First-principles data

- L12 Fe3Pt: HSEsol density of electronic states g(E) within roughly 0.2 eV on either side of the Fermi level 0.677 states/eV per atom, DOS spin polarization near EF -77.58 %, maximum local spin moment 3.290 Bohr magnetons; vs experiment: ordered moment 2.7 μB (ordered fcc, for Fe)
- Pb5SnS6 [C2/m]: SCAN (remark: doubtful: it includes the strain energy of another functional's geometry) formation energy from the elements -0.6 eV atom⁻¹
- TiVGe [I4/mmm]: HSEsol density of electronic states g(E) within roughly 0.2 eV on either side of the Fermi level 0.400 states/eV per atom
- Heusler FeCo2In: r2SCAN crystal density 9.134 g/cc, mean distance to the closest neighbouring atom 2.573 angstrom, lattice constant a 5.942 angstrom, mean distance between the iron site and the 8 closest atoms 2.573 angstrom; vs experiment: a = 5.716 Å (diffraction)
- TaIrCu [Cmcm]: r2SCAN crystal density 15.96 g/cc, mean distance to the closest neighbouring atom 2.563 angstrom, lattice constant a 4.224 angstrom, unit cell dimension b 8.744 angstrom, lattice parameter c 4.920 angstrom, mean distance between the tantalum site and the 15 closest atoms 2.962 angstrom
- AgSO4 (silver(II) sulphate) [P-1]: r2SCAN (remark: without LO-TO splitting) maximum zone-center phonon frequency (no LO-TO splitting) 1099 cm^-1; vs experiment: AgSO4 (beta, monoclinic CuSO4-related, P21/c): highest zone-centre phonon 1184 cm⁻¹ (powder, Raman spectroscopy)
- AlNbO4 (aluminum orthoniobate) [I4_1md], +1.5% shear strain between [001] and [100]: HSE06+BSE binding energy of the lowest Q = 0 exciton 0.616 eV, refractive index n at 589 nm with electron-hole interaction 2.275
- ordered HgBr1.25Cl0.25I0.5 [Fmm2]: evGW0@r²SCAN theoretical electronic band gap 2.6 eV